[DFT (r2SCAN)] ZrTi3N3 (C2/m): V/N = 11.6 A^3/atom
[r²SCAN+rVV10] 2H-WTe2 (P63/mmc): interlayer slip barrier per unit area = 4.10 meV Å⁻², energy barrier for interlayer sliding at the more resistant gap if two exist = 4.10 meV Å⁻²
[Boltzmann equation in r²SCAN+U] Mg4VO5 (I4/m), temperature: 300, grain: 20 (remark: without scattering by spins): average lattice thermal conductivity at 300 K from the Boltzmann transport equation with r2SCAN+U = 33.31 W/(m·K), minimum over directions of the lattice thermal conductivity κl at 300 K from Boltzmann transport using r2SCAN with a Hubbard U correction = 32.95 W/(m·K), lattice thermal conductivity anisotropy κ_max/κ_min at 300 K (r2SCAN+U, BTE) = 1.03, mean phonon thermal conductivity κph at 300 K and 20 nm grain size calculated using r2SCAN with a Hubbard U correction = 10.5 W/(m·K)
[DFT (r2SCAN)] cubic K₂IrTaO₆(211) slab (Fm3̄m, no. 225): WF = 4.99 eV
[DFT (r2SCAN)] orthorhombic VS₃(101) slab (Pnnm, no. 58): ionization energy = 5.84 eV
[hybrid DFT (HSE06)] CuAu-ordered In₀.₅Ga₀.₅P: computed min. direct gap = 1.75 eV, computed Eg^SOC = 1.72 eV, density = 4.46 g/cm3, ΔE vs. competing phases = 28 meV/atom; vs experiment: In0.5Ga0.5P (alloy): band gap 1.99 eV (13 K, direct); In0.5Ga0.5P (alloy, F-43m): band gap 1.9 eV (295 K)
[DFT (r2SCAN)] orthorhombic Ag (Cmcm, no. 63): shear modulus of elasticity = 23 GPa, Young's modulus E = 65 GPa; vs experiment: Ag (Fm-3m): Young's modulus 83 GPa (polycrystal, annealed, commercial purity); Ag (fcc, Fm-3m): shear modulus 30.3 GPa
[r²SCAN+rVV10] cubic Na₃In₅F₁₂ (Im3̄, no. 204): formation enthalpy = -2.42 eV per atom